compound  symmetry  system  method  remark  result  experiment
SrZnCr(PO4)2  P-1  -  r2SCAN+U  -  calculated least direct gap 2.42 eV; calculated band gap with spin-orbit coupling 2.39 eV  -
β-CrO2H  Pmn21  -  r2SCAN+U  -  energy of formation -1.92 eV per atom  Cr2O3(H2O) (phase not stated): formation enthalpy -358 kcal/mol (298 K)
Ti2Sm2O7  Fd-3m  (111) surface  DFT (PBEsol)  may be polar  surface energy 1.25 J/m²  -
SnScO2  R-3m  (0001) surface  r2SCAN meta-GGA  -  work function 2.98 eV  -
β-NaFeO2-type MgSiN2  -  temperature: 300  Boltzmann equation in r2SCAN  -  mean lattice thermal conductivity at 300 K by the Boltzmann equation in r2SCAN 58.00 W/(m K); lattice thermal conductivity in r2SCAN at 300 K in the worst direction 53.98 W/(m K); ratio of the best direction's lattice thermal conductivity to the worst's at 300 K by the Boltzmann equation in r2SCAN 1.14; mean width of the phonons, as a share of their frequency, at 300 K by the Boltzmann equation in r2SCAN 0.41 %; share of the lattice thermal conductivity that is tunnelling between modes at 300 K by the Boltzmann equation in r2SCAN 0.69 %  thermal conductivity 23 W/(m K) (polycrystal, 300 K)
Al2CuIr  Cmme  -  linear response in r2SCAN  -  electron-phonon coupling λ in r2SCAN 0.20  -
PtDySi  Pnma  (210) surface  r2SCAN meta-GGA  -  surface energy 1.52 J/m²  -
Pt3Se4  P2/m  -  r2SCAN meta-GGA  -  net moment 0.00 μB per atom  -